Computed values

When neutral V_Sn (next to 4 Si) in ordered Sn₀.₃Ge₀.₃Si₀.₄ (space group #8) (30-atom host supercell, chemical potentials taken from the elemental phases) is calculated with r²SCAN (remark: doubtful: it includes the strain energy of another functional's geometry), the formation energy is 1.5 eV.
When HfTi2NbN4 (space group C2/m) is calculated with r²SCAN, the density of states within about 0.4 eV of the Fermi energy is 0.384 states/eV per atom.
When NaCuSe (space group #129) is calculated with GGA-PBEsol, the a-axis length is 4.027 Å and the unit-cell parameter c is 6.813 Å. When NaCuSe (P4/nmm) is measured, a = 4.1, c = 6.82 Å (diffraction).
We ran HSE06@PBE on the (112̄0) surface of Al₂CS (space group #156) (5.2 Å slab) and found that its VBM depth below vacuum is 5.0 eV.
When a (110) film of KCl (about 9 Å thick) is calculated with PBEsol+D3(BJ), the VBM depth below vacuum is 5.9 eV.
When the (110) surface of CaBrCl (space group #10) (10.6 Å slab) is calculated with LDA, the electron affinity χ is 2.5 eV.
When the (100) surface of ordered Ge₀.₇₅Si₀.₂₅ (space group #12) (hydrogen-terminated film, 6.5 Å thick) is calculated with GGA-PBEsol, the electron affinity χ is 3.6 eV.
We ran GGA-PBE on Li₂BaSi (space group #59) and found that its density of states within about 0.4 eV of the Fermi energy is 0.199 states/eV per atom.
When an isolated sheet of NbSSe (space group #186) (2-layer-thick film) is calculated with MS2 (remark: doubtful), the work function is 6.0 eV.
We ran PBE+D3(BJ) on CaBiS₂F (space group #129) and found that its cell volume per atom is 21 Å3/atom.
When neutral V_In (4-fold site) in orthorhombic Ba₂In₂O₅ (36-atom host supercell, chemical potentials taken from the elemental phases) is calculated with LDA (remark: doubtful: it includes the strain energy of another functional's geometry), the formation energy is 7.3 eV.
When the (112̄0) surface of SrCd₂Sb₂ (space group #164) (4.8 Å slab) is calculated with GGA-PBEsol (remark: doubtful: it includes the strain energy of another functional's geometry), the surface formation energy is 0.5 J m-2.
When ordered Hf₀.₄Zr₀.₄Ti₀.₂N (space group #166) is calculated with PW91, the density of states within about 0.4 eV of the Fermi energy is 0.345 states/eV per atom.
We ran GGA-PBE on neutral Ge_Pb (next to 2 Ge and 2 Pb) in GePb₂ (space group #119) (periodic cell with 30 atoms) and found that its density of states within about 0.4 eV of the Fermi energy is 0.295 states/eV per atom.
When a (110)-oriented film of NiAl (approximately 14 Å thick, with Pt on the outermost Al sites) is calculated with GGA-PBE, the density of states within about 0.2 eV of the Fermi energy is 0.556 states/eV per atom.
When vanadium on the W site in 2H-WTe₂ (1-in-8 replacement) is calculated with rev-vdW-DF2 (remark: doubtful: the moment doesn't fit the electron count, so bands are partly filled on this k-mesh), the net spin magnetisation per cell is 0.510 Bohr magnetons and the max. atomic spin moment m_s is 0.276 Bohr magnetons.
We ran HSE on the (112̄0) surface of ordered AlP₀.₅Sb₀.₅ (space group #160) (10.3 Å slab) and found that its calculated E_g is 1.0 eV.
When ordered Ti₀.₅Hf₀.₅Ta₀.₅Nb₀.₅O₄ (space group #2) is calculated with PBEsol+U (remark: doubtful), the cell volume per atom is 12 Å3/atom.
We ran r²SCAN on the (110) surface of Zr₂CN (space group #123) (9.2 Å slab) (remark: doubtful: it includes the strain energy of another functional's geometry) and found that its surface formation energy is 1.5 J m-2.
We ran GGA-PBEsol on the (11-20) surface of PtNiCuAl2 (space group P3m1) (8.1 Å film) and found that its density of states within about 0.2 eV of the Fermi energy is 0.534 states/eV per atom.
When Cr_W in WMoCuAl₅ (space group #123) (1-in-4 replacement) is calculated with PET-OMat-S (machine-learned potential), the substitutional energy is 0.1 eV.
We ran r2SCAN+D3(BJ) on SnTiS₄ (space group #164) and found that its calculated largest eigenvalue gap in the neighborhood of the Fermi level is 0.669 eV and its calculated occupied-unoccupied gap is 0.669 eV.
When a neutral Se vacancy (site 2 of 5) in W2Mo2S3Se5 (space group Pm) (24-atom cell) is calculated with HSE06@PBE, the calculated largest eigenvalue gap in the neighborhood of the Fermi level is 0.730 eV and the calculated occupied-unoccupied gap is 0.730 eV.
We ran r²SCAN on Rb_Cs in CsAgF₃ (space group #140) (1-in-6 replacement) and found that its a-axis length is 6.322 Å, its unit-cell parameter c is 8.692 Å, its ⟨d⟩ from the doped site to its 12 NNs is 3.091 Å and its change in cell volume per atom is -1.105 %.
We ran GGA-PBEsol on the (101̄0) surface of Ti (space group #191) (10.6 Å slab) (remark: doubtful: it includes the strain energy of another functional's geometry) and found that its surface formation energy is 2.6 J m-2. As measured, Ti (phase not stated) has a mean surface energy of 1.69 J/m² (at melting point).
When the (100) surface of MnCoAs (space group P4/nmm) (9.0 Å film) is calculated with GGA-PBEsol, the net spin moment is 1.1 μB/atom.
We ran PET-OMat-S+D3(BJ) (machine-learned potential) on Ru substituting for In (next to 1 As and 3 P) in In3P2As (space group P3m1) (1 in 12) and found that its substitutional energy is 1.7 eV.
We ran GGA-PBEsol on neutral Ni_Pd in PdNiP (space group #157) (periodic cell with 27 atoms) and found that its density of states within about 0.4 eV of the Fermi energy is 0.549 states/eV per atom.
We ran LDA on an isolated sheet of HfPtS₄ (space group #10) (2-layer-thick film) (remark: doubtful: the cells may differ in a second way, such as a distortion that only some of them made, so their differences needn't come from the stated change) and found that its electron affinity χ is 5.4 eV.
When CdIn₂Se₃S (space group #1) is calculated with MACE-MPA-0+D3(BJ) (machine-learned potential), the aggregate shear-wave velocity V_S is 1.683 km/s and the Debye characteristic temperature from elastic data is 184.7 K.
We ran GGA-PBEsol on the (100) surface of ferroelectric orthorhombic HfO₂ (10.4 Å slab) and found that its electron affinity χ is 3.0 eV. In experiments on HfO2 (phase not stated), the electron affinity is 2.5 eV.
We ran GGA-PBE on the (112̄0) surface of ordered In₀.₄Al₀.₆P₀.₄As₀.₆ (space group #160) (4.1 Å slab) and found that its calculated E_g is 1.9 eV.